formula  space group  system  functional  remark  result  lab value
strontium tetraborate  No. 5  -  GGA-PBE  -  ΔH_f -2.59 eV/atom  SrB4O7 (orthorhombic, Pmn21): formation enthalpy -3332.6 kJ/mol (298 K)
nickel pyrophosphate  No. 162  gap: HSE06, wavelength: 589, thickness: 500  an independent-particle absorption spectrum (r²SCAN+U, shifted to HSE06's gap)  -  Abbe coefficient 55.4  -
manganese gallium germanide MnGaGe  No. 129  -  r²SCAN+rVV10  -  net spin moment 0.00 Bohr magnetons per atom  saturation moment per atom 0.553 μB (Cu2Sb type)
NaMn2PO  P4mm  -  r²SCAN  -  net spin moment 0.00 Bohr magnetons per atom  -
Fe2GeSe5  No. 5  -  BEEF-vdW  -  ΔH_f -0.19 eV/atom  -
Nd3NiPd2Sn3 intermetallic  No. 189  -  GGA-PBE  4f moments left out  net spin moment 0.00 Bohr magnetons per atom  -
strontium calcium tin sulfide SrCa2SnS4  No. 10  -  r²SCAN+rVV10  -  net spin moment 0.00 Bohr magnetons per atom  -
silicon dicarbodiimide  No. 118  -  GGA-PBE  -  volume per atom 20.3 Å3/atom  -
CoRhF6  R-3  no spin  r²SCAN  -  K_0 77 GPa  -
Ba2Mn2SnP4  P-4m2  -  r²SCAN  -  net spin moment 0.00 Bohr magnetons per atom  -
sodium thallium indium selenide NaTl2InSe4  No. 97  -  r²SCAN  -  ΔH_f -0.47 eV/atom  -
Ca2ScAlO5  Cc  -  r²SCAN  -  net spin moment 0.00 Bohr magnetons per atom  -
calcite-type gallium borate  -  -  r²SCAN  -  K_0 215 GPa  -
Cu2ZnSiS4  Pc  no spin  r²SCANh  -  theoretical minimum vertical gap between the valence and conduction bands 2.93 eV; mass per unit volume 4.02 g/cm3  Cu2ZnSiS4 (orthorhombic wurtz-stannite, Pmn21): density 3.94 g/cm³ (observed); Cu2ZnSiS4 (wurtz-stannite, Pmn21): smallest direct gap 3.48 eV (single crystal, E parallel to c, extrapolated to 0 K, piezoreflectance)
RuVO4  Cm  no spin  r²SCAN  -  volume per atom 10.2 Å3/atom  -
cesium lithium tantalum sulfide CsLi2TaS4  No. 40  -  GGA-PBE  -  ΔH_f -1.28 eV/atom  -
C3N  R-3m  -  r²SCAN+rVV10  -  ΔH_f 0.21 eV/atom  -
Al4SiC4  No. 186  -  HSE  -  theoretical minimum vertical gap between the valence and conduction bands 2.23 eV  smallest direct gap 3.2 eV (hexagonal wurtzite-type Al4SiC4, phase modulated spectroscopic ellipsometry)
YIn3Cl6  P21  -  r²SCAN+rVV10  -  decomposition energy (negative if stable) 33 meV per atom  -
BaRhSbF  P4/nmm  face: (0 0 1)  r²SCAN, with faces that PET-OMat relaxed and DFT didn't  -  formation energy of a 5 nm nanoparticle (slabs relaxed with an MLIP only) -1.990 eV/atom  -
CrVO4-type gallium phosphate  -  -  r²SCAN  -  K_0 123 GPa  -
AgF3  P6122  -  HSE  -  theoretical band gap 2.06 eV  -
Ba2InTaO6  Fm-3m  -  r²SCAN+U  -  mass per unit volume 7.73 g/cm3; decomposition energy (negative if stable) -87 meV per atom  -
KO3  Cmcm  -  r²SCAN  -  ΔH_f -0.67 eV/atom  KO3 (I4/mcm): formation enthalpy -62.2 kcal/mol (298 K)
scheelite-type KTcO4  I41/a  -  r²SCAN  -  ΔH_f -1.85 eV/atom  formation enthalpy -1022 kJ/mol, or -1.766 eV/atom (assessed cycle from measured solution and combustion enthalpies)
barium tin nitride Ba3SnN  No. 194  -  r²SCAN+rVV10  -  site magnetic moment (max.) 0.38 Bohr magnetons; saturation magnetisation μ_0M_s 0.06 T; magnitude of the spin polarisation P at the Fermi energy 48 %; energy by which FM order is favored over the best competing order 7.3 meV per magnetic atom  -
CsAsO3  No. 57  -  GGA-PBE  -  ΔH_f -1.52 eV/atom  -
cobalt iron chromium sulfide Co4Fe3Cr5S16  No. 3  -  r²SCAN  -  mass per unit volume 4.03 g/cm3; decomposition energy (negative if stable) 35 meV per atom; atomisation energy per atom 4.24 eV/atom; DOS at the Fermi level 0.07 per eV per atom  -
ZnNi3GaRuO8  No. 160  -  r²SCAN+U  -  volume per atom 10.4 Å3/atom  -
rubidium zinc antimonide RbZnSb  No. 198  -  HSE  -  theoretical minimum vertical gap between the valence and conduction bands 1.54 eV  -
cesium thallium niobium telluride Cs2TlNbTe4  No. 122  -  r²SCAN+rVV10  -  volume per atom 45.8 Å3/atom  -
platinum iridium fluoride PtIrF8  No. 4  -  GGA-PBE  -  ΔH_f -1.32 eV/atom  -